Computed values

rev-vdW-DF2 predicts that NaCl-type uranium nitride has a lattice parameter a of 4.848 angstrom. When it is measured, a = 4.88 Å (face-centred cubic). PBE0 gives PbBiO2Cl in Cmcm a lattice parameter a of 5.646 angstrom, a lattice constant b of 12.580 angstrom and a unit-cell edge length c of 5.580 angstrom. In experiments on PbBiO2Cl (Cmcm), a = 5.627, b = 12.425, c = 5.575 Å (diffraction, on the paper's own axes). PBE+U predicts that double perovskite Cs2NaFeCl6 in Fm-3m has a lattice parameter a of 10.540 angstrom. In the lab, it shows a = 10.34 Å (300 K, diffraction). PBEsol predicts that half-Heusler HoNiSb has a lattice parameter a of 6.236 angstrom. Measurements on it find a = 6.262 Å (MgAgAs type (half-Heusler)).